Simulation summary

Q: What does PET-MAD-S 1.6 (machine-learned potential) give for SnTi4C3Ge2 (#156)?
A: The lowest ω_opt(Γ) (< 0 if imaginary) is 15.23 1/cm.

Q: What does DFT (PBEsol) give for PaCl4 (#141)?
A: The lowest ω_opt(Γ) (< 0 if imaginary) is 25.90 1/cm.

Q: What does DFT-LDA give for rutile WO2 (#136)?
A: The lowest ω_opt(Γ) (< 0 if imaginary) is 127.5 1/cm.

Task: estimate the DFT (PBEsol) result for WMoO6 (#99).
Answer: lowest ω_opt(Γ) (< 0 if imaginary) -202.0 1/cm

Q: What does DFT-LDA give for MgPbCSe (#160)?
A: The lowest ω_opt(Γ) (< 0 if imaginary) is 75.42 1/cm.

Task: estimate the DFT (PBEsol) result for W2Ni (#225).
Answer: lowest ω_opt(Γ) (< 0 if imaginary) 130.4 1/cm

Q: What does r2SCAN+rVV10 give for BN (Fmm2)?
A: The lowest ω_opt(Γ) (< 0 if imaginary) is 765.5 1/cm.

Q: What does PET-OMat-S (machine-learned potential) give for IrCuAl4 (#123)?
A: The lowest ω_opt(Γ) (< 0 if imaginary) is 96.80 1/cm.

Q: What does SevenNet-l3i5 (machine-learned potential) give for LiAlTi2O6 (#25)?
A: The lowest ω_opt(Γ) (< 0 if imaginary) is -43.66 1/cm.

Q: What does SevenNet-0 (machine-learned potential) give for ZrTaNb2N4 (#123)?
A: The lowest ω_opt(Γ) (< 0 if imaginary) is -108.8 1/cm.

Q: What does PET-OMat-S (machine-learned potential) give for HfZr3Si3Ge (#6)?
A: The lowest ω_opt(Γ) (< 0 if imaginary) is 112.7 1/cm.

In the lab, unstrained SiC (F-43m) shows an electronic permittivity of 6.52. In the lab, unstrained SiC (β, F-43m) shows a refractive index of 2.63 (at 589 nm).
Q: What does DFT (PBEsol) give for 3C-SiC (#216) (uniaxial strain ∥ [110]: +3%)?
A: The lowest ω_opt(Γ) (< 0 if imaginary) is 750.6 1/cm, the average electronic part of the relative permittivity is 7.147 and the orientationally averaged refractive index in the long-wavelength limit is 2.674.